Simulation summary

When Ca3GeO5 (P63mc) is calculated with r²SCAN, the calculated density is 3.52 g/cm^3, the ΔE vs. competing phases is 30 meV per atom and the cohesive energy (E_coh) is 5.57 eV per atom. In the lab, Ca3GeO5 (triclinic, P-1) shows a density of 3.55 g/cm³.

We ran HSE06 on LiSiB (P63mc, No. 186) and found that its calculated direct gap Eg^dir is 2.03 eV.

When rock salt AgBr is calculated with HSE06, the calculated electronic band gap is 2.02 eV. Measurements on AgBr (Fm-3m) find a band gap of 2.5 eV (powder, UV-vis diffuse reflectance).

We ran r²SCAN on KPdF4 (C2/c, No. 15) (bands: r2scan) and found that its frontier d bandwidth Wd is 2.31 eV, its largest hopping integral in the frontier d bands is 0.340 eV, its number of dimensions spanned by the strong hopping paths is 2 and its on-site energy spread within the frontier d manifold is 1.21 eV.

When Sr2CrOsO6 (Fm-3m) is calculated with PBE, the E_f is -2.10 eV per atom.

We ran r²SCAN on ThTaN3 (R3c) and found that its magnetic moment is 0.00 μ_B/atom.

We ran r²SCAN on ThNb4C5 (C2/m, No. 12) and found that its calculated density is 8.54 g/cm^3, its ΔE vs. competing phases is 104 meV per atom, its cohesive energy (E_coh) is 7.49 eV per atom and its DOS at the Fermi level is 0.34 per eV per atom.

When LiMg24Zr4 (I-43m) is calculated with r²SCAN, the highest magnetic moment on any atom is 0.73 μ_B, the saturation magnetization is 0.00 T, the spin polarization ratio at the Fermi energy (absolute value) is 0.0 % and the energy change from FM to the most stable non-FM ordering is -31 meV per magnetic atom.

When KMgInSb2 (P2/m, No. 10) is calculated with HSEsol, the calculated electronic band gap is 0.66 eV.

When Pd5Bi2 (C2/m) is calculated with r²SCAN, the calculated density is 12.47 g/cm^3, the ΔE vs. competing phases is -8 meV per atom, the cohesive energy (E_coh) is 3.84 eV per atom and the DOS at the Fermi level is 0.40 per eV per atom.

We ran r²SCAN on sanbornite (BaSi2O5) and found that its r2SCAN-calculated ε_inf is 2.63.

When Ag2P2O7 (C2/m, No. 12) is calculated with r²SCAN, the E_f is -1.50 eV per atom.